* VTa2NiSi4 (space group Pmm2), at a pressure of 3 GPa: GGA-PBEsol lattice constant a 3.277 Å, lattice constant b 7.418 Å, lattice constant c 4.498 Å, density 8.867 g/cm³, mean distance to the nearest neighbour 2.467 Å, mean distance from the V site to its 10 nearest neighbours 2.632 Å
* Ba6SnO8 (space group Fm-3m): HSE06 mean electron effective mass 0.43 m_e
* Co3Ni2 (space group R-3m): LDA net magnetic moment 1.18 μB/atom; vs experiment: Co0.6Ni0.4 (alloy, Fm-3m): saturation moment per atom 1.33 μB
* PtCu6Ga (space group P-6m2): r²SCAN density 10.82 g/cm³, mean distance to the nearest neighbour 2.566 Å, lattice constant a 5.191 Å, lattice constant c 4.251 Å, mean distance from the Ga site to its 12 nearest neighbours 2.602 Å
* Hg3AsI3 (space group Pm): HSE12 computed band gap 1.27 eV
* Ti2TaV3C4 (space group P-3m1), at a pressure of 16 GPa: HSE06 volume 10.7 Å³/atom
* V4Al3 (space group I4/mmm): GGA-PBEsol computed band gap 0.00 eV
* CaPdO3 (space group P6_3mc): GGA-PBEsol (remark: doubtful) mean electron effective mass 3.23 m_e
* Cs2HI (space group P4/mbm), +0.5% biaxial strain parallel to (001): MS2 hole mass (harmonic mean over directions) 3.704 m_e, energy relative to the unstrained cell 0.125 meV/atom, mean in-plane stress, positive in tension 0.107 GPa
* Ge4RuP4 (space group P1), uniaxial strain ε = -0.75% along [100]: MS2 computed band gap 1.51 eV
* Zr2NbReS8 (space group Imm2), uniaxial strain ε = -0.75% along [001]: r2SCAN+D3(BJ) longest distance from Nb to its first shell of neighbours 2.499 Å, mean transverse strain 0.203 %
* CdMg3Te4 (space group Pmm2): GGA-PBEsol computed smallest direct gap 1.834 eV; vs experiment: CdMg3Te4 (alloy, F-43m): band gap 2.8 eV (film)
* RbLiPtF6 (space group P-31m): SCAN+rVV10 computed band gap 0.00 eV
* Cs4NaLiB2P4 (space group Cm): DD-RSH-CAM onset of strong absorption (10 per μm) 3.276 eV, reflectance at 589 nm 15.81 %, refractive index at 589 nm 2.320, extinction coefficient at 589 nm 0.000, refractive index at 193 nm 1.570, extinction coefficient at 193 nm 1.140
* Ag2HgSiSeTe3 (space group Cm): r²SCAN volume 30.1 Å³/atom
* SrRh2Ga2 (space group Fddd): LAK (remark: doubtful: it includes the strain energy of another functional's geometry) formation energy -0.76 eV/atom
* Fe3As2O8 (space group P-1), -1% biaxial strain parallel to (001): GGA-PBEsol volume 12.1 Å³/atom
* Zr4InBi (space group Cmmm), +3% (100) biaxial strain, out-of-plane dimension fixed: MACE-MPA-0 (machine-learned potential) energy relative to the unstrained cell 25.17 meV/atom, mean in-plane stress, positive in tension 5.405 GPa
* RuC (ruthenium carbide) (space group Immm), lattice fixed to that of RuB: optB88-vdW computed band gap 0.00 eV
* PdZn4 (space group Immm): r²SCAN density of states within about 0.2 eV of the Fermi level 0.278 states/eV per atom
* HfGeO4 (hafnium germanate) (space group I-4m2), lattice fixed to that of TiGeO4: OFR2 computed smallest direct gap 4.514 eV
* MgAuSb (space group P6_3mc): r²SCAN density of states within about 0.2 eV of the Fermi level 0.189 states/eV per atom, shear modulus (Hill average) 15.20 GPa, Young's modulus (Hill average) 42.23 GPa, elastic constant C11 105.6 GPa, elastic constant C12 61.90 GPa, elastic constant C13 31.20 GPa
* FeIr6Cu (space group P4/mmm), uniaxial strain ε = -3.6% along [110]: rVV10 net magnetic moment 0.36 μB/atom
* Sr2AgTl (space group P2_1/m): HSE06 volume 35.2 Å³/atom